Simulation summary

formula  symmetry  system  method  remark  result  measured
Ti4In2CO  P-3m1  -  PBEsol  -  density of states within about 0.2 eV of the Fermi level 0.549 states/eV per atom  -
TaVO$_4$  Cmmm  on the lattice of TaNbO4  PBEsol  -  mean distance to the nearest neighbour 2.004 Å; mean distance from the V site to its 6 nearest neighbours 2.037 Å  -
half-Heusler TiCoSb  -  +1.2% biaxial strain in the (111) plane  PBE  without LO-TO splitting  highest zone-center phonon 250 cm⁻¹  unstrained TiCoSb (half-Heusler, F-43m): highest zone-centre phonon = 264 cm⁻¹ (300 K, Raman spectroscopy)
α-Sr3P2O8  R-3m  +2% uniaxial strain along [11-20]  WC  -  volume 12.6 Å³ per atom  unstrained Sr3P2O8 (R-3m): volume = 12.69 Å³/atom (diffraction)
rhombohedral perovskite HgTiO$_3$  R-3c  +2% uniaxial strain along [1-100]  PBEsol  -  energy relative to the unstrained cell 2.998 meV/atom; uniaxial stress, positive in tension 4.345 GPa  -
Ti$_2$ZnSn  Pmmm  -  PBE  -  lowest optical phonon at the zone centre (negative if imaginary) 103.8 cm⁻¹  -
Ba$_2$VNbO$_6$  P4/mmm  -1.5% uniaxial strain along [001]  MS2  -  magnetic moment 0.18 μB per atom  -
GeSSe  -  sheet, +1.5% biaxial strain in its plane  PET-OMat-S (machine-learned potential)  without LO-TO splitting  highest zone-center phonon 345 cm⁻¹  -
AgAuCd$_2$Bi$_2$  R3m  +1% biaxial strain in the (0001) plane  PBEsol  -  density of states within about 0.2 eV of the Fermi level 0.366 states/eV per atom  -
ordered Cd$_{0.5}$Zn$_{0.5}$Se  P3m1  -  PBE  without LO-TO splitting  highest zone-center phonon 223 cm⁻¹  -
BaAg$_2$Se$_2$  I4/mmm  -  PBE  -  formation energy -0.88 eV per atom  -
ordered Ga$_{0.75}$Al$_{0.25}$P  P3m1  +2% uniaxial strain along [0001]  MACE-MPA-0 (machine-learned potential)  -  energy relative to the unstrained cell 4.295 meV/atom; uniaxial stress, positive in tension 3.248 GPa  -
alpha-WO$_3$  P4/nmm  +2.25% uniaxial strain along [001]  HSE06@PBE  -  theoretical band gap 2.21 eV  unstrained WO3 (phase not stated): band gap = 2.8 eV (orthorhombic)
Cu$_3$TaAs$_2$I$_2$  Cm  -  PET-OMat-S (machine-learned potential)  -  transverse speed of sound in a polycrystal 1.424 km/s; elastic Debye temperature 160.5 K  -
InGa$_2$N$_3$  R3  -1.2% biaxial strain in the (0001) plane  GFN1-xTB (tight binding)  -  energy relative to the unstrained cell 2.327 meV/atom; mean in-plane stress, positive in tension -2.223 GPa  -
ScCo$_6$Ge$_6$  P6/mmm  -  PBE  -  largest spin moment on one atom 0.000 μB  -
NbMo$_3$S$_8$  Pmm2  -2.4% biaxial strain in the (010) plane  r2SCAN+D3(BJ)  -  density of states within about 0.4 eV of the Fermi level 0.237 states/eV per atom; energy relative to the unstrained cell 19.20 meV/atom; mean in-plane stress, positive in tension -7.160 GPa  -
SbGa$_5$P$_3$As$_3$  P3m1  at 4.5 GPa  PBE  -  volume 22.4 Å³ per atom  -
WS$_2$  -  2D form, +2% uniaxial strain in its plane, at right angles to a shortest lattice vector  PBE  -  ionization energy 5.67 eV  -
NbTiAl10  R-3  -  PET-OMAD-S (machine-learned potential)  -  formation energy -0.23 eV per atom  -
TaPO  P2$_1$/c  -  MACE-MPA-0 (machine-learned potential)  -  bulk modulus 115 GPa  -
ordered Zn$_{0.5}$Cd$_{0.5}$SnO$_3$  Cm  -0.75% uniaxial strain along [001]  PBE  -  electron effective mass 0.21 electron masses  -
YScIn$_2$N$_4$  Fmmm  -  LDA  doubtful: it includes the strain energy of another functional's geometry  energy relative to the Pmm2 order with 46% unlike pairs 11.07 meV/atom  -
Ge$_2$Sb$_2$Se$_2$Te$_3$  Cm  +1.5% biaxial strain in the (100) plane, other dimensions held  r²SCAN  -  energy relative to the unstrained cell 5.976 meV/atom; mean in-plane stress, positive in tension 1.478 GPa  -